B3 BeSe: theory against experiment

Band gap
- experiment: 4.2 eV
- experiment: 4.0 eV
- experiment: 4.3 eV (adamantine, 300 K)
- calculated, GW (G0W0@PBEsol): 3.64 eV
- calculated, GGA-PBEsol: 2.46 eV
- calculated, mBJ: 3.58 eV
- calculated, GW (G0W0@r2SCAN): 3.97 eV
- calculated, MGGAC: 3.75 eV
- calculated, r²SCAN: 3.13 eV
- calculated, rVV10: 2.66 eV
- calculated, an optimally tuned hybrid with spin-orbit coupling: 4.00 eV
- calculated, GW (G0W0@LDA): 3.64 eV
- calculated, SOGGA: 2.35 eV
- calculated, QSGW with the vertex, on the r2SCAN structure: 4.38 eV
- calculated, GW (G0W0@PBE): 3.74 eV
- calculated, HSE06: 3.49 eV
- calculated, GGA-PBE: 2.67 eV

Direct gap
- experiment: 5.5 eV (smallest direct gap, zincblende, direct gap at zone centre)
- calculated, r2SCANh, on the r2SCAN structure: 5.61 eV
- calculated, GW (G0W0@HSE06): 6.11 eV
- calculated, GW (G0W0@PBEsol): 5.77 eV
- calculated, BLYP: 4.12 eV
- calculated, GGA-PBE: 4.23 eV
- calculated, AM05+U: 4.31 eV
- calculated, SOGGA11: 4.30 eV
- calculated, GW (G0W0@LDA): 5.59 eV
- calculated, r²SCAN: 5.02 eV
- calculated, PBE0: 6.11 eV
- calculated, mBJ: 5.63 eV
- calculated, GW (G0W0@PBE): 5.78 eV
- calculated, GGA-PBEsol: 4.26 eV
- calculated, LDA: 4.42 eV

Density
- experiment: 4.315 g/cm³ (sphalerite)
- experiment: 4.32 g/cm³ (zincblende, calculated (X-ray) density)
- calculated, GGA-PBE: 4.21 g/cm³
- calculated, HSE06: 4.28 g/cm³
- calculated, GGA-PBEsol: 4.317 g/cm³
- calculated, LDA: 4.424 g/cm³
- calculated, r²SCAN: 4.249 g/cm³
- calculated, r2SCAN+rVV10: 4.28 g/cm³
- calculated, r2SCAN+D3(BJ): 4.309 g/cm³
- calculated, HSE06+D3: 4.46 g/cm³

Bulk modulus
- experiment: 92.2 GPa (zinc blende (B3), powder, 300 K)
- experiment: 92 GPa (zincblende)
- calculated, AFQMC: 82.19 GPa
- calculated, GFN1-xTB (tight binding): 87.8 GPa
- calculated, SevenNet-l3i5 (machine-learned potential): 79.45 GPa
- calculated, r2SCAN+D4: 81.69 GPa
- calculated, PET-MAD-S 1.6 (machine-learned potential): 76.72 GPa
- calculated, MACE-MPA-0 (machine-learned potential): 85.94 GPa
- calculated, PET-OMat-S (machine-learned potential): 74.22 GPa
- calculated, HSE06: 80 GPa
- calculated, the RPA on the bulk modulus (on r2SCAN's orbitals): 82 GPa
- calculated, GGA-PBE: 75.69 GPa
- calculated, r²SCAN: 80 GPa
- calculated, r2SCAN+rVV10: 81 GPa
- calculated, LDA: 83.8 GPa
- calculated, GGA-PBEsol: 79.51 GPa

Electronic dielectric constant
- experiment: 6.1
- calculated, r2SCAN+D3(BJ): 5.591
- calculated, HSE06, on the structure from r2SCAN: 5.57
- calculated, GGA-PBEsol: 6.12
- calculated, LDA: 6.132
- calculated, r²SCAN: 5.57
- calculated, PW91: 6.022
- calculated, SOGGA11: 6.168
- calculated, GGA-PBE: 6.009
- calculated, HSE06: 5.57
- calculated, PBE+D4: 6.012
- calculated, PBEsol+D3(BJ): 6.165
- calculated, r2SCAN+D4: 5.583
- calculated, PBE+D3(BJ): 6.042
- calculated, r2SCAN shifted to the HSE06 gap: 5.56

Cohesive energy
- experiment: 725 kJ/mol, or 3.76 eV per atom (heats of formation)
- calculated, AFQMC: 4.085 eV/atom
- calculated, diffusion Monte Carlo on cohesion (with LDA's fixed nodes): 3.96 eV/atom
- calculated, AFQMC on cohesion (with the RPA's size correction): 4.09 eV/atom
- calculated, the RPA on formation and cohesion (on r2SCAN's orbitals): 3.82 eV/atom
- calculated, r2SCAN+rVV10: 4.24 eV/atom
- calculated, the RPA on formation and cohesion (on PBEsol's orbitals): 3.76 eV/atom
- calculated, r²SCAN: 4.1 eV/atom